Q: What does GGA-PBE give for YTi2Si2Sb (space group P4mm) (at 2 GPa)?
A: The mean atomic volume is 19.7 Å³ per atom.

Task: estimate the GGA-PBEsol result for FeCoNi2B2 (space group Fmm2) (+2.25% shear strain between [100] and [010]).
Answer: net magnetization 0.50 μ_B/atom

As measured, GeO2 (P42/mnm) has an optical gap of 5.35 eV (rutile, direct-allowed transition).
Task: estimate the GW (G₀W₀@PBE) result for rutile germanium oxide (space group P42/mnm).
Answer: calculated band-gap energy 3.63 eV

Q: What does LAK give for Ti2S3Se (space group P3m1) (on the lattice of Zr2S3Se)?
A: The calculated band-gap energy is 0.37 eV.

Experiment gives Li3VO4 (Pmn21) a volume of 10.65 Å³/atom (diffraction).
Task: estimate the LDA result for Li3VO4 (space group Pnma).
Answer: mean atomic volume 10.3 Å³ per atom

Q: What does GGA-PBEsol give for KLiMnS2 (space group I-4m2) (remark: not the ground state)?
A: The incompressibility is 30 GPa.

Q: What does GGA-PBE give for HfTiO4 (hafnium titanate) (space group R-3m)?
A: The conduction-band effective mass is 1.06 m_e.

Q: What does PET-MAD-S 1.6 (machine-learned potential) give for LaSc4Al2N7 (space group I4mm) (remark: without LO-TO splitting)?
A: The highest optical phonon frequency at Γ is 775 cm⁻¹.